{"formula": "TiNbCN", "sg": "R3m", "xc": "DFT-PBE", "volume [Å³/atom]": 10.5}
{"formula": "ScAlO3", "sg": "C2/m", "case": "uniaxially strained by -2% along [010]", "xc": "rigid-ion Morse (force field)", "volume [Å³/atom]": 10.3, "lab value": "unstrained ScAlO3 (Pnma): volume 9.30 Å³/atom (293 K, diffraction)"}
{"formula": "SnTe2", "sg": "P63mc", "xc": "DFT (LDA)", "volume [Å³/atom]": 30.0}
{"formula": "cubic perovskite SrVO3", "case": "(110)-plane biaxial strain: -1%", "xc": "DFT-PBE", "volume [Å³/atom]": 11.5, "lab value": "unstrained SrVO3 (Pm-3m): volume 11.32 Å³/atom (diffraction)"}
{"formula": "Hf3Zr2S3Se7", "sg": "P3m1", "case": "(0001)-plane biaxial strain: +1.5%", "xc": "MACE-MPA-0+D3(BJ) (machine-learned potential)", "volume [Å³/atom]": 24.1}
{"formula": "ordered RuGe0.25Si0.75", "sg": "P21", "xc": "DFT-PBE", "volume [Å³/atom]": 13.6}
{"formula": "InBP2", "sg": "R3m", "xc": "DFT-PBE", "volume [Å³/atom]": 18.6}
{"formula": "HfZrO4", "sg": "R-3m", "xc": "DFT-PBE", "volume [Å³/atom]": 11.0}
{"formula": "VNb2TaSe8", "sg": "Cmmm", "xc": "DFT-PBE", "volume [Å³/atom]": 23.2}
{"formula": "NbVW2S4Se4", "sg": "P-6m2", "xc": "PBE+D3(BJ)", "volume [Å³/atom]": 18.7}
{"formula": "ordered InP0.8As0.2", "sg": "Imm2", "case": "uniaxially strained by +3% along [010]", "xc": "SevenNet-l3i5 (machine-learned potential)", "volume [Å³/atom]": 27.4}
{"formula": "MoSeTe", "sg": "R3m", "case": "(0001)-plane biaxial strain: +2.4%", "xc": "PBE+D3(BJ)", "volume [Å³/atom]": 22.3}